We ran mBEEF on Ti4WCu3 (space group P4/mmm) ((100)-plane biaxial strain: -4.5%) and found that its magnetic moment is 0.35 μB/atom.
We ran OFR2 on AuCu3 (space group Pmm2) and found that its ΔH_f is 0.02 eV per atom. As measured, AuCu3 (Pm-3m) has a formation enthalpy of -28.45 kJ/mol, or -0.07372 eV/atom (quoted from Orr).
We ran r2SCAN+D3(BJ)-ATM+SOC on Ta2Sn2S7Se (space group P3m1) (at 1 GPa) and found that its average DOS within approximately ±0.4 eV of the Fermi level is 0.300 states/eV per atom.
We ran HSE06 on AmAs (space group R-3m) (remark: not the ground state) and found that its magnetic moment is 0.00 μB/atom.
When Ge2ZrF8 (space group C2/m) (ε_[010] = -0.5%, uniaxial) is calculated with rev-vdW-DF2, the volume is 15.7 A^3/atom.
When La6InGa2 (space group P-62m) is calculated with HSE06, the calculated band gap E_g is 0.00 eV.
When AmBi (space group R-3m) is calculated with PBEsol+SOC, the average DOS within approximately ±0.4 eV of the Fermi level is 2.071 states/eV per atom, the maximum atom-resolved spin moment is 6.056 Bohr magnetons and the largest magnitude of the atomic orbital moment μ_L is 1.005 Bohr magnetons.
We ran HSE06 on BeAg2SiTe3S (space group P1) and found that its ΔH_f is -0.33 eV per atom.
We ran BLYP on ScTiMn4 (space group F-43m) (ferromagnetic alignment) (remark: doubtful) and found that its volume is 13.7 A^3/atom.
When Ni2Se3 (space group P21/m) is calculated with PBEsol+DMFT, the max. long-lived d moment (PM state) is 0.138 Bohr magnetons, the max. instantaneous d moment is 1.086 Bohr magnetons and the quasiparticle mass enhancement factor m*/m_b is 1.262.
When BaSr2FeO5 (space group Immm) (no spin) is calculated with SCAN+rVV10, the average DOS within approximately ±0.2 eV of the Fermi level is 0.785 states/eV per atom.
When Ni2Cu7 (space group P-31m) is calculated with SevenNet-l3i5 (machine-learned potential), the elastic stiffness constant C44 is 44.20 GPa, the Poisson's ratio (Hill) is 0.367, the longitudinal acoustic velocity (polycrystalline average) is 5.049 km s⁻¹, the aggregate shear-wave velocity V_S is 2.311 km s⁻¹ and the Debye temperature derived from elastic moduli is 343.9 K.
We ran PBEsol on SrBiO3 (space group P21/c) (biaxially strained by +3% in the (010) plane, cell otherwise fixed) and found that its hole eff. mass (directional harmonic avg.) is 1.019 m_0, its median photon energy hν for optical transitions is 2.583 eV, its strain energy is 19.91 meV atom⁻¹ and its average in-plane normal stress (+ tensile, − compressive) is 6.801 GPa.
We ran PBEsol on Zr2MnIr2RhAl2 (space group P-4m2) and found that its ΔH_f is -0.79 eV per atom.
We ran MS-PBEl on CrTiSiC3 (space group P3m1) and found that its average DOS within approximately ±0.2 eV of the Fermi level is 0.193 states/eV per atom, its spin polarization around the Fermi energy is 79.62 % and its maximum atom-resolved spin moment is 2.038 Bohr magnetons.
We ran TM on Sc2AlCo3 (space group R-3m) (same cell size and shape as Sc2FeCo3) and found that its average DOS within approximately ±0.2 eV of the Fermi level is 1.311 states/eV per atom.
We ran PET-OMat-S (machine-learned potential) on Co5PtCu (space group I4mm) and found that its lowest optical phonon frequency at Γ (imaginary shown as negative) is 77.46 cm-1.
When lead zinc tungstate (Pb2ZnWO6) (space group I4/m) (6 GPa) is calculated with HSE06, the ΔV/V is -3.576 %.
We ran HISS on Zr2NiGeSi (space group C2/m) ((001)-plane biaxial strain: +2.4%) and found that its calculated band gap E_g is 0.00 eV.
When TaRh3Co3Al (space group Amm2) is calculated with MACE-MPA-0 (machine-learned potential), the B_0 is 213 GPa.
We ran r²SCAN on Fe7Ru (space group Fm-3m) and found that its magnetic moment is 2.67 μB/atom.
We ran r²SCAN on Rb4SnPb3Br12 (space group I4/m) and found that its ΔH_f is -1.53 eV per atom.
When ordered GaSb0.5As0.5 (space group P-6m2) is calculated with PBEsol, the calculated band gap E_g is 0.00 eV. When GaSb0.5As0.5 (alloy, F-43m) is measured, the band gap is 0.81 eV.
When Sn6Ge5Si (space group P3m1) is calculated with HSE06, the calculated band gap E_g is 0.00 eV.